Computed values

CuGeNO(110) surface (#26), 8.4 Å thin film by DFT-PBEsol => surface energy γ 1.28 J m-2
Ca2RuRhO6(110) surface (#12), 8.9 Å thin film by DFT-HSE06 => net magnetization 0.17 μ_B/atom
Ta4WC2N3 (#156), neutral antisite nitrogen on the carbon sublattice (NC) (next to 6 Ta), 40-atom cell, μ_i = μ_i(pure element) by SevenNet-l3i5 (machine-learned potential) => E_form -2.34 eV
orthorhombic MnAl6, lithium substituting for manganese (LiMn), substituted fraction x = 1/4 by DFT-PBEsol => density of states within about 0.4 eV of the Fermi energy 0.377 states/eV per atom
FePt9Ga2 (#123), neutral antisite gallium on the platinum sublattice (GaPt) (site 3 of 4), 48-atom supercell by DFT-PBEsol (remark: not the ground state) => density of states within about 0.4 eV of the Fermi energy 0.654 states/eV per atom, spin polarization near the Fermi level -4.46 %, total magnetization of the cell 18.6 Bohr magnetons, maximum local spin moment 3.372 Bohr magnetons
AlB2-type ThSi2(10-11) surface, 10.7 Å thin film by DFT-PBEsol => calculated electronic band gap 0.00 eV [experimental value: bulk ThSi2 (β, P6/mmm): band gap 0 eV (a metal, no gap)]
Ti5In11 (#99), zinc substituting for indium (ZnIn) (site 6 of 7), substituted fraction x = 1/22 by DFT-r2SCAN => density of states within about 0.4 eV of the Fermi energy 0.510 states/eV per atom
La3N2S(11-20) surface (#164), 3.8 Å thin film by DFT-HSE06 => density of states within about 0.2 eV of the Fermi energy 0.514 states/eV per atom
Sr2Pd4As3(100) surface (#119), 6.4 Å thin film by DFT-r2SCAN => average nearest-neighbor distance ⟨d_NN⟩ 2.609 Å, slab thickness d between the centres of the outermost atoms 4.791 Å, shortest interatomic distance d_min 2.365 Å
BNbO4 (F-43m) by vdW-DF2 (remark: doubtful) => hole eff. mass (directional harmonic avg.) 2.069 m_e
Mg2Cd3Te5 (#160) by PBEsol+D3 => calculated minimum direct band gap 1.172 eV [experimental value: Cd0.6Mg0.4Te (alloy, F-43m): band gap 2.35 eV (film, 5 K)]
WAlO4 (#47) by DFT-PBEsol => cell volume per atom 10.2 Å³/atom [experimental value: WAlO4 (C2/m): volume 9.78 Å³/atom (diffraction)]
Zr2TiAl3 (#194), neutral antisite zirconium on the titanium sublattice (ZrTi), 36-atom supercell by DFT-r2SCAN => density of states within about 0.4 eV of the Fermi energy 0.847 states/eV per atom
Ba2CoB2O6 (C2/m), (100) surface, 12.5 Å film by r2SCAN+rVV10 (remark: not the ground state) => IP 3.33 eV
Sc4Ir3 (#166), niobium substituting for scandium (NbSc) (7-fold site), substituted fraction x = 1/16 by DFT-r2SCAN => substitution energy E_sub 0.73 eV
Ba2MgSbO6 (#225), neutral interstitial nitrogen atom (N_i), 30-atom supercell by HSEsol => density of states within about 0.4 eV of the Fermi energy 0.001 states/eV per atom